{"formula": "Ti3SiC2 MAX phase", "xc": "r²SCAN", "bulk modulus [GPa]": 194, "experiment": "bulk modulus = 185.6 GPa"}
{"formula": "Cr2 S1 Se2", "sg": "Pbcn", "xc": "r2SCAN+rVV10", "bulk modulus [GPa]": 98}
{"formula": "Ca2Mg2Cd2NiO7", "sg": "R-3m", "xc": "r²SCAN", "bulk modulus [GPa]": 148}
{"formula": "Pd6 S1", "sg": "P-31c", "xc": "r²SCAN", "bulk modulus [GPa]": 154}